Calculated properties

Q: What does HSE06@PBE give for a sheet of HfPtS4 in P2/m (3 layers)?
A: The calculated band-gap energy is 1.5 eV.

Measurements on MgO (Fm-3m) find a shear modulus of 129.4 GPa (periclase, 298 K, Voigt-Reuss-Hill average), a Young's modulus of 305 GPa (ceramic), a C11 of 291 GPa (single crystal), a C12 of 95.36 GPa, a C44 of 155 GPa (cubic, single crystal, 298 K) and a Poisson's ratio of 0.18 (rock salt, 293 K).
Task: estimate the rVV10 result for MgO in Fm-3m.
Answer: shear modulus (VRH average) 119.4 GPa, Young's modulus (Voigt–Reuss–Hill average) 284.3 GPa, second-order elastic constant C11 275.1 GPa, second-order elastic constant C12 91.83 GPa, second-order elastic constant C44 142.6 GPa and Hill-averaged Poisson ratio 0.190

Q: What does r2SCAN give for a neutral P-site vacancy (next to 3 Ga and 1 In) in CuPt-ordered InGaP2 in R3m (28-atom cell, from the pure elements)?
A: The defect formation energy is 3.6 eV.

Task: estimate the MACE-MPA-0 (machine-learned potential) result for InAlSb2 in P3m1.
Answer: average volume per atom 33 A^3/atom

Task: estimate the GLLB-SC result for a sheet of WTeS in C2/m (1 layer).
Answer: calculated lowest direct band-gap energy E_dir 2.035 eV

Q: What does SevenNet-0 (machine-learned potential) give for the (100) surface of RuCoNiCu in I-4m2 (5.3 Å film)?
A: The surface energy is 1.8 J/m².

Experimentally, bulk BP (F-43m) has a band gap of 2.1 eV.
Task: estimate the r2SCAN result for a (1 1 0) slab of zinc-blende BP in F-43m (16.0 Å film).
Answer: calculated band-gap energy 0.6 eV

Q: What does PBEsol give for the (110) surface of Heusler TiCo2Sn in Fm-3m (4.2 Å film)?
A: The density of states N(E) averaged over approximately EF ± 0.2 eV is 0.934 states/eV per atom and the largest on-site spin moment is 0.000 μB.

Q: What does PBEsol give for the (101) surface of ZrSiSe in P4/nmm (13.2 Å film)?
A: The E_vac − EF is 5.0 eV.

Q: What does PBEsol give for a (0001) slab of beta-Ge3N4 (4.6 Å film)?
A: The valence band maximum below the vacuum level is 6.1 eV.

Task: estimate the optB88-vdW result for the (11-20) surface of ZrNbC2 in R-3m (4.8 Å film).
Answer: calculated band-gap energy 0.0 eV

Q: What does PBEsol give for the neutral As self-interstitial in cubic BAs (32-atom cell) (remark: doubtful: the moment doesn't fit the electron count, so bands are partly filled on this k-mesh)?
A: The total spin magnetic moment of the cell is 0.823 μB and the largest on-site spin moment is 0.132 μB.

Experimentally, TiO2 (P42/mnm) has an ionisation energy of 8 eV ((110) face).
Q: What does rSCAN give for the (100) surface of rutile TiO2 in P42/mnm (11.5 Å film)?
A: The valence band maximum below the vacuum level is 8.1 eV.

Task: estimate the MACE-MPA-0 (machine-learned potential) result for W2Mo2S7Se in Pm (remark: doubtful: it includes the strain energy of another functional's geometry).
Answer: formation enthalpy -0.8 eV per atom

Task: estimate the PBEsol result for PdSeS in Pca21.
Answer: average volume per atom 20 A^3/atom

Task: estimate the PBEsol result for a neutral Zr antisite on the Hf site (site 1 of 2) in Hf3ZrTi2N6 in P2/m (24-atom cell).
Answer: density of states N(E) averaged over approximately EF ± 0.4 eV 0.363 states/eV per atom

Q: What does PET-MAD-S 1.6+D3(BJ) (machine-learned potential) give for a sheet of BiSb5Te9 in Cm (2 layers)?
A: The cleaving energy is 0.3 J/m².

Q: What does r2SCAN give for the (100) surface of IrPtGeSi in Pmn21 (7.2 Å film)?
A: The mean nearest-neighbour (NN) spacing is 2.373 Å, the film thickness t from the outermost nuclear positions is 5.871 Å and the minimum interatomic distance is 2.280 Å.

Task: estimate the PBE result for a Pb-for-Al substitution in AlP in I-4m2 (under -0.8% of biaxial strain in the (001) plane, 6.25% Pb).
Answer: unit-cell parameter a 3.866 Å, lattice constant c 5.642 Å, doped-site bond distance d_avg, averaged over the 4 nearest neighbours 2.682 Å and relative variation of the volume per atom 1.764 %

Task: estimate the LDA result for a sheet of Zr2SnPtS8 in C2/m (2 layers).
Answer: calculated lowest direct band-gap energy E_dir 0.971 eV

Task: estimate the PBE result for a 2D sheet of VSnSe2S2.
Answer: near-EF spin polarization 45.75 % and largest on-site spin moment 0.757 μB

Task: estimate the PBEsol result for a (0 0 1) slab of NiAl in P213 (11.6 Å film) (remark: doubtful: it includes the strain energy of another functional's geometry).
Answer: surface energy 2.2 J/m²

Q: What does HSE06@PBE give for a (0 1 0) slab of ZnSnAsP in Cc (8.1 Å film)?
A: The electron affinity is 4.2 eV.

As measured, Li (phase not stated) has a work function of 2.9 eV (polycrystal, not well substantiated, field emission).
Task: estimate the revPBE result for a (0001) slab of hexagonal close-packed Li (15.0 Å film).
Answer: E_vac − EF 3.3 eV

Task: estimate the r2SCAN result for Si substituting for Ga (site 2 of 3) in Pt4AlGa7 in P-43m (1 in 28).
Answer: unit-cell parameter a 5.923 Å, doped-site bond distance d_avg, averaged over the 4 nearest neighbours 2.474 Å and relative variation of the volume per atom -0.344 %

Task: estimate the PBE result for the (111) surface of K in Im-3m (21.2 Å film) (remark: doubtful: the k-mesh, or the interpolation on it, may be too coarse).
Answer: density of states N(E) averaged over approximately EF ± 0.2 eV 0.871 states/eV per atom

Q: What does PBE0@PBE give for a (0 1 0) slab of GaAlN2 in Pmc21 (5.4 Å film)?
A: The electron affinity is 2.8 eV.

Q: What does optB86b-vdW give for the (010) surface of Ni2GeSi in Pmc21 (11.3 Å film)?
A: The calculated band-gap energy is 0.0 eV.

Q: What does PET-OMat-S (machine-learned potential) give for a neutral Al-site vacancy in In3AlO6 in R3 (40-atom cell, from the pure elements)?
A: The defect formation energy is 12.0 eV.

Q: What does PBE give for AlIn3N4 in P-43m (remark: doubtful: it includes the strain energy of another functional's geometry)?
A: The enthalpy of mixing ΔH_mix from the F-43m end members InN and AlN is 42.10 meV/atom.

Q: What does rev-vdW-DF2 give for a neutral Mo antisite on the S site (site 2 of 4) in W3MoS8 in Pmm2 (24-atom cell)?
A: The total spin magnetic moment of the cell is 2.003 μB and the largest on-site spin moment is 1.612 μB.

In experiments on Rh (Fm-3m), the band gap is 0 eV (a metal, no gap).
Q: What does rev-vdW-DF2 give for hcp Rh?
A: The calculated band-gap energy is 0.0 eV.